Calculated properties

formula & symmetry & case & functional & remark & mean atomic volume [A^3/atom] & experiment \\
\hline
Ni$_3$Au & Imm2, no. 44 & +1% (010) biaxial strain & DFT-PBEsol & - & 12.3 & - \\
VMgAs & Fmm2, no. 42 & - & DFT-PBEsol & - & 16.7 & - \\
BiInSe2Te & R3m & - & DFT (LDA) & - & 27.7 & - \\
HfVSSe$_3$ & P3m1, no. 156 & under uniaxial strain of +1% in the [1-100] direction & PBE+D3(BJ) & - & 21.1 & - \\
Ni$_3$Cu$_3$Al$_2$ & P-4m2, no. 115 & -1% (110) biaxial strain & EAM (force field) & - & 12.5 & - \\
Ti3S5Se & P3m1 & - & PBE+D3(BJ) & - & 18.4 & - \\
Nb$_2$W$_2$As$_3$P$_5$ & Cm, no. 8 & under uniaxial strain of +2% in the [010] direction & PET-OMat-S (machine-learned potential) & - & 16.7 & - \\
CSi$_3$ & P3m1, no. 156 & -1% (0001) biaxial strain & DFT-r2SCAN & - & 14.5 & - \\
magnesium orthogermanate & P-3m1, no. 164 & +0.5% (0001) biaxial strain & rigid-ion Morse (force field) & - & 11.5 & unstrained Mg2GeO4 (Fd-3m): volume = 10.01 Å³/atom (diffraction) \\
TaVSe$_5$ & I4mm, no. 107 & - & DFT-PBE & - & 37.8 & - \\
CdSiAsI & P3m1, no. 156 & - & rev-vdW-DF2 & - & 31.4 & - \\
ordered AlP$_{0.5}$Sb$_{0.5}$ & R3m, no. 160 & +1% (0001) biaxial strain & DFT-PBEsol & - & 25.0 & - \\
3R-tungsten disulfide & R3m, no. 160 & - & DFT (LDA) & - & 17.1 & volume = 17.74 Å³/atom (diffraction) \\
LiNbS$_2$ & P-6m2, no. 187 & -1% (0001) biaxial strain & DFT-PBEsol & - & 15.4 & unstrained LiNbS2 (P63/mmc): volume = 15.49 Å³/atom (diffraction) \\
Nb$_3$Ru$_2$Al$_7$ & Fmmm, no. 69 & - & PET-OMat-S (machine-learned potential) & - & 15.8 & - \\
ordered GaSe$_{0.5}$S$_{0.5}$ & R3m, no. 160 & - & PBE+D3 & - & 23.4 & - \\
Nb$_2$MoN$_3$ & P-6m2, no. 187 & under uniaxial strain of +1.5% in the [1-100] direction & DFT-r2SCAN & - & 10.5 & - \\
ordered ZnS$_{0.8}$Se$_{0.2}$ & R3m, no. 160 & - & DFT-PBEsol & - & 19.8 & - \\
novgorodovaite (CaCH$_2$O$_3$Cl) & - & - & PET-MAD-S 1.6 (machine-learned potential) & - & 11.8 & volume = 11.88 Å³/atom (diffraction) \\
copper aluminum ditelluride & P3m1, no. 156 & - & LDA+U & - & 26.9 & - \\
SnSi$_5$C$_3$Ge$_3$ & P3m1, no. 156 & - & DFT-PBEsol & - & 15.2 & - \\
WMoSe4 & P-6m2 & - & PET-OMat-S+D3(BJ) (machine-learned potential) & - & 19.9 & - \\
ordered GaTe$_{0.5}$Se$_{0.5}$ & P-3m1, no. 164 & under uniaxial strain of +0.75% in the [1-100] direction & PBE+D3(BJ) & - & 27.3 & - \\
copper(II) sulfide & P4$_2$/mmc, no. 131 & - & DFT-r2SCAN & - & 17.8 & CuS (P63/mmc): volume = 16.82 Å³/atom (55 K, diffraction) \\
Zr$_6$TiGeO$_{16}$ & C2, no. 5 & -3.6% (001) biaxial strain & rigid-ion Morse (force field) & doubtful: the cell isn't fully relaxed & 10.9 & - \\
ordered AlP$_{0.25}$As$_{0.75}$ & R3m, no. 160 & +1.5% (0001) biaxial strain & PET-MAD-S 1.6 (machine-learned potential) & - & 22.8 & - \\
ordered Ge$_{0.25}$Si$_{0.75}$ & R3m, no. 160 & -2% (0001) biaxial strain & GFN1-xTB (tight binding) & - & 21.9 & - \\
Li$_3$Ga & Fm-3m, no. 225 & - & DFT-PBE & - & 16.2 & - \\
zirconium diselenide & I-42d, no. 122 & - & DFT-PBE & - & 35.6 & - \\
Pb$_2$TiSnO$_6$ & P4/mmm, no. 123 & - & CHGNet 0.3.0+D3(BJ) (machine-learned potential) & - & 13.1 & - \\
ordered HfSe$_{0.75}$S$_{1.25}$ & P3m1, no. 156 & - & PBE+D3(BJ) & - & 22.6 & - \\
Ti2InN & P63/mmc & - & DFT-r2SCAN & - & 14.4 & - \\